monoclinic KLi3H4Se4 (P2) by HSE06 hybrid DFT → ⟨d⟩ from the K site to its 14 NNs 3.376 Å
La2AsSe (Pmmn) by DFT (PBEsol) → mean density of states in a window of roughly ±0.4 eV centred on E_F 0.425 states/eV per atom
Cr2S3Se (P3m1) by r²SCAN+D3(BJ) → calculated bandgap energy 0.2 eV
cubic Pd7Ge (Fm-3m) by GFN1-xTB (tight binding) → polycrystalline shear modulus in the Voigt-Reuss-Hill approximation 14.52 GPa, polycrystalline Young's modulus (Hill) 42.06 GPa, C11 145.8 GPa, C12 131.7 GPa, C44 23.47 GPa, polycrystalline Poisson's ratio ν (Hill average) 0.449
Ba2GeTe4 (P21/m) by DFT (PBEsol) → atomic volume 36 Å^3/atom
GdNi3In6 (Pmmn) by PBE+U → lattice parameter a 4.317 Å, b lattice parameter 7.689 Å, lattice parameter c 12.08 Å
orthorhombic MgLa2Co2 (Cmmm), [001] axis strained uniaxially by -2.4% by DFT (PBEsol) → net spin moment 0.2 μ_B/atom
orthorhombic CaCuO2 (Cmmm), [001] axis strained uniaxially by +1.5% by PBEsol+DMFT → largest local d moment surviving at long times in the paramagnet 0.779 Bohr magnetons, highest instantaneous on-site magnetic moment of the d electrons 0.915 Bohr magnetons
cubic La2Ni2O7 (Fd-3m) by DFT (PBEsol) → lowest Γ-point phonon frequency excluding acoustic modes (imaginary reported as negative) -35.10 cm^-1
wurtzite AlAs (P63mc), +2% uniaxial strain along [0001], other dimensions held by PBEsol+D3 → orientationally averaged effective hole mass (harmonic average) 0.274 m_e, strain energy 4.379 meV atom⁻¹, longitudinal stress in uniaxial tension (+) or compression (−) 3.001 GPa
monoclinic Nb8Ni3Pt (C2/m) by MACE-MPA-0 (machine-learned potential) → atomic volume 16 Å^3/atom
tetragonal Ca2Ir4InGe3 (P-4m2), [001] axis strained uniaxially by -2.4% by r2SCAN meta-GGA → lattice parameter a 4.250 Å, lattice parameter c 10.30 Å, ρ_calc 10.55 g/cm^3, average nearest-neighbor distance 2.617 Å, smallest first-neighbour distance of calcium 3.227 Å, maximum first-shell bond length around calcium 3.404 Å
tetragonal LiCo2SbSe4 (I-42m) by r2SCAN meta-GGA → mean density of states in a window of roughly ±0.2 eV centred on E_F 0.824 states/eV per atom
orthorhombic LaTaN2O (Fmmm), +1.5% (001) biaxial strain, out-of-plane dimension fixed by r2SCAN meta-GGA → average electron effective mass 0.38 m_e
Eu2O2Te (P-3m1) by MACE-MPA-0 (machine-learned potential) → atomic volume 22 Å^3/atom [experimental value: Eu2O2Te (I4/mmm): volume = 19.88 Å³/atom (diffraction)]
monoclinic Ni4Co4Si3Ge (Pm) by PET-OMat-S (machine-learned potential) (remark: without LO-TO splitting) → highest-frequency Γ mode without LO–TO splitting 390 cm^-1